Calculated properties

crystal & symmetry & case & theory & remark & result & experiment \\
\hline
trigonal Cu$_{6}$TeS$_{2}$Se$_{3}$ & P3m1 & - & PBE+D3(BJ) & - & formation energy -0.1 eV/atom & - \\
Pt & - & (110) face, d$_{slab}$ = 9.8 Å & PBEsol & - & work function 5.4 eV & work function = 5.4 eV ((110) face) \\
trigonal TiHf$_{2}$C$_{3}$ & P-3m1 & - & PET-OMat-S (machine-learned potential) & - & volume 12 Å³/atom & - \\
tetragonal Ni$_{2}$LaP$_{2}$ & I4/mmm & S substituting for P, x_S = 10% & PBEsol & doubtful: it relaxed to a cell whose proportions differ from the given one's by over 8% & density of states within about 0.4 eV of the Fermi level 0.506 states/eV per atom & - \\
MgBi2O6 & P42/mnm & (100) surface, 7.3 Å film & r2SCAN & - & electron affinity 7.0 eV & - \\
Cs3KAg2Bi2 & Pm & - & PBEsol & - & computed band gap 0.8 eV & - \\
Mo2RuCo & P4/mmm & neutral Ru-on-Mo antisite, 32-atom cell, from the pure elements & r2SCAN & - & formation energy -0.1 eV & - \\
orthorhombic PdSeS & Pca2$_{1}$ & (100) face, d$_{slab}$ = 11.5 Å & PBEsol & - & work function 4.6 eV & - \\
tetragonal TlCr$_{2}$ & I4/mmm & - & r2SCAN & - & density of states within about 0.2 eV of the Fermi level 0.785 states/eV per atom; mean Fermi velocity 3.504 10⁵ m/s & - \\
TiCrC2 & R-3m & (11-20) surface, 8.8 Å film & BLYP & - & work function 4.2 eV & - \\
orthorhombic InIr$_{3}$CoFe$_{3}$ & Pmmm & - & SevenNet-l3i5 (machine-learned potential) & - & highest zone-centre vibration of the computed cell 256.6 cm⁻¹ & - \\
layered hexagonal AlN & P6$_{3}$/mmc & - & WC & - & computed band gap 3.1 eV & AlN (phase not stated): band gap = 6.28 eV (5 K, direct, optical absorption) \\
cubic CsI & - & neutral Cs self-interstitial, Cs-rich limit, 32-atom supercell & PBE & - & formation energy 2.5 eV & - \\
orthorhombic tridymite (SiO$_{2}$) & C222$_{1}$ & (110) face, d$_{slab}$ = 13.2 Å & PBE & - & mean distance to the nearest neighbour 1.603 Å; distance between the film's outermost nuclei 11.99 Å; shortest distance between two atoms 1.545 Å & - \\
trigonal Se & P3121 & Sb substituting for Se, 1 in 27 & PBE & - & mean distance from the doped site to its 2 nearest neighbours 2.673 Å & - \\
monoclinic Ni$_{2}$Co$_{3}$Si$_{10}$ & C2/m & Fe substituting for Co (site 2 of 2), 1 out of 6 & LDA & - & density of states within about 0.4 eV of the Fermi level 0.268 states/eV per atom & - \\